Simulation summary

mBJ gives S_{O} in ordered Cd0.25Zn0.75O in P-43m, #215 (on 1 of 16 sublattice sites) a calculated widest DOS gap near the Fermi level E_F of 2.077 eV and a calculated energy gap between occupied and unoccupied states of 2.077 eV. Experiment gives Cd0.25Zn0.75O (alloy, P63mc) a band gap of 2.46 eV (film, near-band-edge luminescence).

hybrid DFT (HSE06) gives Va_{Ga}^× (next to 2 N and 2 P) in Ga3NP2 in Imm2, #44 (30-atom supercell) a calculated widest DOS gap near the Fermi level E_F of 0.890 eV and a calculated energy gap between occupied and unoccupied states of 0.000 eV.

hybrid DFT (HSE06) gives Au_{Zn} (site 3 of 5) in ordered BeZnS1.6Te0.4 in Cm, #8 (on 1 of 10 sublattice sites) a calculated widest DOS gap near the Fermi level E_F of 1.506 eV and a calculated energy gap between occupied and unoccupied states of 0.000 eV.

HISS predicts that Fe_{Si} in chalcopyrite magnesium silicon arsenide in I-42d, #122 (on 1 of 8 sublattice sites) has a calculated widest DOS gap near the Fermi level E_F of 1.216 eV, a calculated energy gap between occupied and unoccupied states of 0.000 eV, a total magnetic moment per cell of 4 μB and a largest local spin magnetic moment μ_spin of 3.723 μB. As measured, undoped MgSiAs2 (I-42d) has an optical gap of 1.83 eV (at an unstated temperature).